Computed values

crystal; symmetry; case; experiment; method; volume [Å3/atom]
ordered Rb0.5K0.5Cl; P4/mmm, no. 123; 2 + 2 superlattice; -; DFT-PBE; 30
ordered PbSnTe0.5S0.5Se; P4/mmm, no. 123; 2 + 2 superlattice; -; rev-vdW-DF2; 30
ordered Mo0.5W0.5GeSi; Aem2, no. 39; 2 + 2 superlattice; -; MACE-MPA-0 (machine-learned potential); 14
2H-CuInO2; -; -; CuInO2 (R-3m): volume = 13.60 Å³/atom (diffraction); DFT-PBE; 14
ZrWN2; P-6m2, no. 187; -; -; DFT-PBE; 13
YScAlN3; P2/m, no. 10; 1 + 1 superlattice; -; PET-OMAD-S (machine-learned potential); 11
PdCuSn2; Pmma, no. 51; -; -; DFT-PBEsol; 19
Ag4CoCuSn2; Pm; 2 + 2 superlattice; -; PET-OMat-S (machine-learned potential); 18
Cd2TeSe; P4/mmm; 3 + 3 superlattice; -; DFT-PBE; 26
Zr2CN; P-3m1, no. 164; 1 + 1 superlattice; -; PW91; 13
A15 Nb3Al; Pm-3n; -; -; PET-MAD-S 1.6 (machine-learned potential); 18
ordered Si0.5Ge0.5; Pmma, no. 51; 2 + 2 superlattice; -; GFN1-xTB (tight binding); 23